{"formula": "orthorhombic Cu6Co3TiZr2", "sg": "Fmmm, orthorhombic", "xc": "DFT-r2SCAN", "crystal density [g/cm3]": 8.427, "average nearest-neighbor distance [Å]": 2.460, "cell parameter a [Å]": 5.016, "lattice parameter b [Å]": 8.220, "lattice parameter c [Å]": 15.07, "average distance between Zr and its 12 nearest neighbours [Å]": 2.661}
{"formula": "orthorhombic ordered GdNi4Si0.5Ge0.5", "sg": "Immm, orthorhombic", "xc": "DFT-PBEsol", "crystal density [g/cm3]": 9.117, "average nearest-neighbor distance [Å]": 2.432, "cell parameter a [Å]": 5.001, "lattice parameter b [Å]": 7.874, "lattice parameter c [Å]": 8.184, "average distance between Si and its 8 nearest neighbours [Å]": 2.363}
{"formula": "orthorhombic Ir5CrTi6", "sg": "Cmmm, orthorhombic", "xc": "DFT-r2SCAN", "crystal density [g/cm3]": 12.30, "average nearest-neighbor distance [Å]": 2.643, "cell parameter a [Å]": 4.257, "lattice parameter b [Å]": 12.77, "lattice parameter c [Å]": 6.454, "average distance between Ir and its 8 nearest neighbours [Å]": 2.680}
{"formula": "monoclinic Zn4Ag2Sc8MgLi", "sg": "P2/m, monoclinic", "xc": "DFT-r2SCAN", "crystal density [g/cm3]": 4.583, "average nearest-neighbor distance [Å]": 2.888, "cell parameter a [Å]": 8.326, "lattice parameter b [Å]": 4.800, "lattice parameter c [Å]": 8.349, "angle between the a and c axes of the conventional cell [°]": 109.5}
{"formula": "monoclinic CdZnSiF8", "sg": "Cm, monoclinic", "xc": "DFT-r2SCAN", "crystal density [g/cm3]": 4.810, "average nearest-neighbor distance [Å]": 1.820, "cell parameter a [Å]": 8.734, "lattice parameter b [Å]": 6.735, "lattice parameter c [Å]": 4.338, "angle between the a and c axes of the conventional cell [°]": 104.5}
{"formula": "monoclinic Au2GeO3", "sg": "Cc, monoclinic", "xc": "DFT-r2SCAN", "crystal density [g/cm3]": 9.273, "angle between the a and c axes of the conventional cell [°]": 113.6}
{"formula": "monoclinic Zn5MnZr2Hf4", "sg": "Cm, monoclinic", "xc": "DFT-r2SCAN", "crystal density [g/cm3]": 10.09, "average nearest-neighbor distance [Å]": 2.785, "cell parameter a [Å]": 15.31, "lattice parameter b [Å]": 4.634, "lattice parameter c [Å]": 6.561, "angle between the a and c axes of the conventional cell [°]": 115.3}
{"formula": "orthorhombic Ni4Co4FeMn", "sg": "Pmm2, orthorhombic", "xc": "DFT-PBEsol", "remark": "doubtful", "crystal density [g/cm3]": 9.257, "average nearest-neighbor distance [Å]": 2.425, "cell parameter a [Å]": 2.431, "lattice parameter b [Å]": 3.520, "lattice parameter c [Å]": 12.18, "average distance between Fe and its 12 nearest neighbours [Å]": 2.457}
{"formula": "monoclinic ordered Mg0.4Cd0.3Hg0.3S0.2Se0.8", "sg": "Pm, monoclinic", "xc": "DFT-r2SCAN", "crystal density [g/cm3]": 5.274, "average nearest-neighbor distance [Å]": 2.584, "cell parameter a [Å]": 7.363, "lattice parameter b [Å]": 4.263, "lattice parameter c [Å]": 17.55, "angle between the a and c axes of the conventional cell [°]": 97.95}
{"formula": "orthorhombic Fe2LaAsN", "sg": "Cmcm, orthorhombic", "xc": "DFT-r2SCAN", "crystal density [g/cm3]": 7.885, "average nearest-neighbor distance [Å]": 2.066, "cell parameter a [Å]": 3.871, "lattice parameter b [Å]": 10.76, "lattice parameter c [Å]": 6.864, "average distance between As and its 6 nearest neighbours [Å]": 2.451, "experimental value": "a = 3.799, b = 11.115, c = 7.187 Å (300 K, powder X-ray diffraction, on the paper's own axes)"}
{"formula": "Ba4C4BrCl", "sg": "C2", "xc": "DFT-r2SCAN", "crystal density [g/cm3]": 4.338, "average nearest-neighbor distance [Å]": 2.282, "cell parameter a [Å]": 15.69, "lattice parameter b [Å]": 4.607, "lattice parameter c [Å]": 7.719, "angle between the a and c axes of the conventional cell [°]": 102.1}
{"formula": "hexagonal Ru3Zr3Ge2Si", "sg": "P-62m, hexagonal", "xc": "DFT-r2SCAN", "crystal density [g/cm3]": 8.520, "average nearest-neighbor distance [Å]": 2.594, "cell parameter a [Å]": 6.770, "lattice parameter c [Å]": 3.684, "average distance between Zr and its 11 nearest neighbours [Å]": 2.904}